{"formula": "Ni4PdCo", "sg": "P2/m, monoclinic", "xc": "rMS-RPBEl", "net magnetic moment [μB/atom]": 0.87}
{"formula": "Sn3Ti4Y4Ge", "sg": "I4mm, tetragonal", "xc": "PET-OMat-S (machine-learned potential)", "volume [Å³/atom]": 23.5}
{"formula": "Al3NPAs", "sg": "P3m1, trigonal", "case": "under 8 GPa", "xc": "WC", "volume [Å³/atom]": 16.3}
{"formula": "InAuNi", "sg": "Imma, orthorhombic", "case": "uniaxial strain ε = +2% along [010]", "xc": "DFT-HSE06", "density of states within about 0.2 eV of the Fermi level [states/eV per atom]": 0.319, "energy relative to the unstrained cell [meV/atom]": 1.684, "uniaxial stress, positive in tension [GPa]": 1.499}
{"formula": "AlGa2InP4", "sg": "P3m1, trigonal", "xc": "PET-MAD-S 1.6 (machine-learned potential)", "lowest optical phonon at the zone centre (negative if imaginary) [cm⁻¹]": 53.25}
{"formula": "HgNa3F6", "sg": "R3, rhombohedral", "xc": "PET-MAD-S 1.6 (machine-learned potential)", "elastic constant C44 [GPa]": 18.36, "Poisson's ratio (Hill average)": 0.357, "longitudinal speed of sound in a polycrystal [km/s]": 3.774, "transverse speed of sound in a polycrystal [km/s]": 1.780, "elastic Debye temperature [K]": 246.2}
{"formula": "Nb6CN2", "sg": "P312", "xc": "HSE12", "density of states within about 0.2 eV of the Fermi level [states/eV per atom]": 0.233, "shear modulus (Hill average) [GPa]": 154.9, "Young's modulus (Hill average) [GPa]": 393.9, "elastic constant C11 [GPa]": 495.9, "elastic constant C12 [GPa]": 176.1, "elastic constant C13 [GPa]": 182.2}
{"formula": "Ga3NAs2", "sg": "P3m1, trigonal", "case": "under 1.5 GPa", "xc": "DFT-PBEsol", "resistivity times mean free path, ρλ (along c) [10⁻¹⁶ Ω m²]": 136.2}
{"formula": "Ba4SbTe2I", "sg": "I4/mmm, tetragonal", "xc": "SevenNet-l3i5 (machine-learned potential)", "lowest optical phonon at the zone centre (negative if imaginary) [cm⁻¹]": 24.14}
{"formula": "AlInV4C2", "sg": "P-6m2, hexagonal", "xc": "MACE-MPA-0 (machine-learned potential)", "shear modulus (Hill average) [GPa]": 94.25, "Young's modulus (Hill average) [GPa]": 240.1, "elastic constant C11 [GPa]": 313.0, "elastic constant C12 [GPa]": 118.3, "elastic constant C13 [GPa]": 107.9, "elastic constant C33 [GPa]": 298.1}
{"formula": "NiYAs", "sg": "P63mc, hexagonal", "case": "in the YPdAs lattice", "xc": "PBEsol+DMFT", "largest lasting moment of a d shell in the paramagnet [μB]": 0.042, "largest instantaneous moment of a d shell [μB]": 0.963, "mass enhancement of the quasiparticles": 1.120}
{"formula": "delafossite CuInO2", "sg": "R-3m", "case": "+1% uniaxial strain along [0001]", "xc": "PET-MAD-S 1.6+D3(BJ) (machine-learned potential)", "volume [Å³/atom]": 13.5, "measured": "unstrained CuInO2 (R-3m): volume = 13.60 Å³/atom (diffraction)"}
{"formula": "IrB3", "sg": "P-6m2, hexagonal", "xc": "DFT-r2SCAN", "resistivity from phonons at 300 K (in the basal plane) [μΩ cm]": 29.09, "resistivity from phonons at 300 K (along c) [μΩ cm]": 8.850, "electron-phonon coupling constant λ": 0.888, "electrons' mean free path at 300 K [nm]": 4.521}
{"formula": "CsCN", "sg": "Pmmn, orthorhombic", "xc": "DFT-r2SCAN", "remark": "doubtful", "hole mass (harmonic mean over directions) [m_e]": 2.378}
{"formula": "AuCuHgSiS4", "sg": "I-4", "xc": "PET-OMAD-S (machine-learned potential)", "remark": "without LO-TO splitting", "highest zone-center phonon frequency [cm-1]": 481}
{"formula": "Al4Sb3As", "sg": "R-3m", "xc": "DFT-HSE06", "density of states within about 0.2 eV of the Fermi level [states/eV per atom]": 0.362}